DFT results

At the r²SCAN level, the (10-10) face of CaBi [#194] (film 8.4 angstroms in thickness) (remark: doubtful) shows a work function of 2.88 eV.
According to GGA-PBEsol, the (001) face of Ca8PtIn2 [#12] (film 6.7 angstroms in thickness) has a surface energy of 0.70 J/m².
According to GGA-PBEsol, a W atom occupying a Ge lattice site in cristobalite-type germanium dioxide [#92] (1/8 substitution) (remark: doubtful: the moment doesn't fit the electron count, so bands are partly filled on this k-mesh) has a net spin moment of the cell of 1.712 μB and a largest spin moment on one atom of 1.028 μB.
At the HLE17 level, a Hg atom occupying an Al lattice site (site 2 of 6) in CoNi3Cu2Al6 [#99] (16.7% Hg substitution) shows a density of states within about 0.4 eV of the Fermi level of 0.314 states/eV per atom, a spin polarisation near the Fermi level of 1.35 %, a net spin moment of the cell of 0.657 μB and a largest spin moment on one atom of 0.756 μB.
At the GGA-PBEsol level, a neutral La-site vacancy in LaYPd2 [#123] (32-site supercell, all Δμ = 0 relative to the elemental phases) (remark: doubtful) shows a formation energy of 1.28 eV.
According to r²SCAN, a (10-10) film of Ba2YS3 (about 14 Å thick (on the ordered crystal's own axes)) has a work function of 2.34 eV.
According to r2SCAN+SOC, the (001) surface of ScZr2Bi [Cmcm] (8.5 Å film) (remark: doubtful: it includes the strain energy of another functional's geometry) has a surface energy of 1.41 J/m².
At the r2SCAN+D3(BJ) level, CaB2N3H13 [#14] shows a formation energy of -0.48 eV per atom.
At the LDA level, MgZnSn2P4O16 [#12] shows a computed band gap of 2.63 eV.
According to r2SCAN+SOC, the (100) face of ZrCu2Si2 [#139] (film 9.3 angstroms in thickness) (remark: doubtful: it includes the strain energy of another functional's geometry) has a surface energy of 1.85 J/m².
According to HSE06+D3(BJ), 3R-niobium diselenide has a density of states within about 0.4 eV of the Fermi level of 0.600 states/eV per atom.
At the r2SCAN+SOC level, La2Au3AgAl4 [P-4m2] shows a volume of 20.8 Å³ per atom.
At the HSE level, a (10-10) slab of TiV2 (t ≈ 13 Å, outermost V atoms replaced with Nb) shows a computed band gap of 0.00 eV.
At the LDA level, an In atom occupying a Sn lattice site in NiAs-type SnCu [#194] (12.5% In substitution) shows a density of states within about 0.4 eV of the Fermi level of 0.348 states/eV per atom.
According to GGA-PBEsol, MgCd3O4 [#65] has a computed gap between filled and empty levels of 0.000 eV.
According to r²SCAN, a neutral B-site vacancy in InAl2BP4 [#160] (supercell of 32 atoms) has a mean outward shift of the defect site's first shell of neighbours of -0.339 Å and a largest shift of a host atom of 0.376 Å.
According to HSE, Mg4ZnCd3Te8 [#5] has a volume of 33.7 Å³ per atom.
At the r²SCAN level, the (001) face of Ir2Ni [#62] (film 15.8 angstroms in thickness) shows a density of states within about 0.2 eV of the Fermi level of 1.449 states/eV per atom.
At the optPBE-vdW level, the (100) face of EuPtGe3 [#107] (film 8.9 angstroms in thickness) (remark: doubtful: it includes the strain energy of another functional's geometry) shows a surface energy of 0.75 J/m².
According to WC, Si3CO8 [#5] has a volume of 13.8 Å³ per atom.
At the HSE level, a Cr atom occupying a vanadium lattice site in CaV2O4 [#141] (1/8 substitution) shows a computed widest gap near the Fermi level of 2.553 eV, a computed gap between filled and empty levels of 2.553 eV, a net spin moment of the cell of 1 μB and a largest spin moment on one atom of 2.850 μB. As measured, undoped CaV2O4 (calcium ferrite type, Pnma) has an optical gap of 0.07 eV (polycrystal, optical conductivity).
At the PET-OMat-S (machine-learned potential) level, neutral Zr on the Hf site (next to 5 Hf, 4 Pd and 4 Zr) in Hf3ZrPd2 [#99] (24-site supercell, all Δμ = 0 relative to the elemental phases) shows a formation energy of 0.07 eV.
At the GGA-PBEsol level, In3GaAs2Sb2 [#38] shows a bulk modulus of 50 GPa.
According to GGA-PBEsol, a (100) film of Ta3W2Mo (about 8 Å thick (on the ordered crystal's own axes), with Nb for the outermost W) has a mean distance to the nearest neighbour of 2.644 Å, a height between the outermost atoms of 7.088 Å and a distance from a replaced site to the nearest atom of the rest of the film of 2.567 Å.
According to HSE, neutral Pd on the In site in MnPd6In [#123] (supercell of 32 atoms) has a density of states within about 0.4 eV of the Fermi level of 0.513 states/eV per atom, a spin polarisation near the Fermi level of -34.45 %, a net spin moment of the cell of 21.96 μB and a largest spin moment on one atom of 4.465 μB.
According to r²SCAN, PtCo2NiIrAl5 [Cm] (remark: doubtful: the reference from which the result counts may be unsound) has an energy of mixing from PtCo2Ni2Al5 and PtCo2Ir2Al5 in the R3m structure of -14.03 meV/atom.
According to HSE, a (11-20) slab of SrNiSi2 (film thickness ~10 Å, plane indexed on the ordered lattice, Ir replacing the outermost Ni atoms) has a work function of 3.43 eV.
According to HLE17, the (100) surface of SrRhNiSb2 [P4/nmm] (4.5 Å film) has a density of states within about 0.2 eV of the Fermi level of 0.871 states/eV per atom.
At the GGA-PBEsol level, a (11-20) slab of SrCu (t ≈ 8 Å, outermost Cu atoms replaced with Li) shows a mean distance to the nearest neighbour of 2.838 Å, a height between the outermost atoms of 7.223 Å and a distance from a replaced site to the nearest atom of the rest of the film of 2.697 Å.
According to optPBE-vdW, a Bi atom occupying a Pb lattice site in zero-dimensional perovskite tetracesium lead hexabromide [#167] (1/4 substitution) has a computed widest gap near the Fermi level of 2.750 eV and a computed gap between filled and empty levels of 0.000 eV. Experiment gives undoped Cs4PbBr6 (R-3c) an optical gap of 3.9 eV (Pb2+ A-band transition energy).
At the HSE level, neutral P on the Al site (site 1 of 6) in Al3NP2 [#156] (supercell of 48 atoms) (remark: doubtful) shows a net spin moment of the cell of 0.500 μB and a largest spin moment on one atom of 0.119 μB.
According to r²SCAN, Lu substituting for Y (7-fold site) in Y4Ir2Pd [R-3m] (1 in 16) has a substitution energy of -0.17 eV.